First-principles data

With DFT-HSE06, we obtain for rhombohedral CaLaPTe (R3m) a V/N of 30 Å3/atom.
Calculations on rhombohedral SrMgZn2 (R-3m) with DFT-PBEsol yield a V/N of 25 Å3/atom.
Calculations on tetragonal In2AlPBi2 (I-4m2) with DFT-r2SCAN yield a V/N of 32 Å3/atom.
With DFT-r2SCAN, we obtain for tetragonal ZnGa2SiAs4 (I-42m) a V/N of 22 Å3/atom.
With DFT-PBEsol, we obtain for monoclinic La8AsP2NS3 (C2/m) a V/N of 27 Å3/atom.
With PET-MAD-S 1.6 (machine-learned potential), we obtain for cubic Y3GeC (Pm-3m) a V/N of 22 Å3/atom.
Calculations on monoclinic Zn2Ge3O8 (C2/m) with DFT-PBEsol yield a V/N of 10 Å3/atom. In experiments on Zn2Ge3O8 (P4332), the volume is 10.65 Å³/atom (diffraction).
Calculations on mu-phase Ta7Fe6 with MACE-MPA-0 (machine-learned potential) yield a V/N of 15 Å3/atom.
With SevenNet-l3i5 (machine-learned potential), we obtain for orthorhombic IrPdGe2 (Pmn2_1) a V/N of 16 Å3/atom.
With PET-OMat-S (machine-learned potential), we obtain for tetragonal Sc5Pd4Al (P4/mmm) a V/N of 18 Å3/atom.
Calculations on AgCu4 (I4/mmm) with r2SCAN+D4 yield a V/N of 12 Å3/atom.
With PET-OMat-S (machine-learned potential), we obtain for hexagonal YIr3B2 (P6/mmm) a V/N of 14 Å3/atom. As measured, YIr3B2 (C2/m) has a volume of 13.18 Å³/atom (diffraction).
Calculations on monoclinic MnNi3Ga (C2/c) with DFT-r2SCAN (remark: doubtful) yield a V/N of 12 Å3/atom.
With DFT-PBEsol, we obtain for orthorhombic PbSnTeS (Pmmm) a V/N of 29 Å3/atom.
Calculations on BaMg2N2O8 (P-3) with vdW-DF3-opt2 yield a V/N of 14 Å3/atom.
Calculations on orthorhombic V4Ni2Pd (Cmmm) with MACE-MPA-0 (machine-learned potential) yield a V/N of 13 Å3/atom.
Calculations on monoclinic Y2FeC2 (C2/m) with MACE-MPA-0 (machine-learned potential) yield a V/N of 16 Å3/atom.
With DFT-r2SCAN, we obtain for orthorhombic TaMo (Pmmm) a V/N of 17 Å3/atom.
Calculations on tetragonal In2TiZnN (P4/mmm) with PET-OMat-S (machine-learned potential) yield a V/N of 18 Å3/atom.
Calculations on tetragonal Co3Pt4Cu (P4/mmm) with EAM (force field) yield a V/N of 13 Å3/atom.
Calculations on monoclinic In2GaSbP2 (C2/m) with DFT-PBEsol yield a V/N of 21 Å3/atom.
With SevenNet-0 (machine-learned potential), we obtain for monoclinic Cd2ZnHg5S2Te6 (Cm) a V/N of 33 Å3/atom.
Calculations on tetragonal SrCa2PSb (P4mm) with DFT-HSE06 yield a V/N of 35 Å3/atom.
With DFT-PBEsol, we obtain for tetragonal YSc4Ni5 (P4/mmm) a V/N of 16 Å3/atom.
With DFT-r2SCAN, we obtain for CoV (Pm-3m) a V/N of 12 Å3/atom.
Calculations on monoclinic BaCa3La2Nb2O12 (Pm) with DFT-PBEsol yield a V/N of 14 Å3/atom.
Calculations on KNaLiLaI6 (R3) with MACE-MPA-0 (machine-learned potential) yield a V/N of 43 Å3/atom.
With r2SCAN+rVV10, we obtain for orthorhombic SnTe (Pnma) a V/N of 32 Å3/atom. Experimentally, SnTe (Fm-3m) has a volume of 31.11 Å³/atom (diffraction).
With DFT-HSE06, we obtain for rhombohedral YScAl2N4 (R3m) a V/N of 11 Å3/atom.
With rigid-ion Morse (force field), we obtain for orthorhombic ZnSiO3 (Pnma) a V/N of 9 Å3/atom. Measurements on ZnSiO3 (C2/c) find a volume of 11.05 Å³/atom (diffraction).
Calculations on half-Heusler TiCoAs with DFT-PBEsol yield a V/N of 14 Å3/atom.
Calculations on KCuTe (P63/mmc) with DFT-HSE06 yield a V/N of 29 Å3/atom. As measured, it has a volume of 28.57 Å³/atom (diffraction).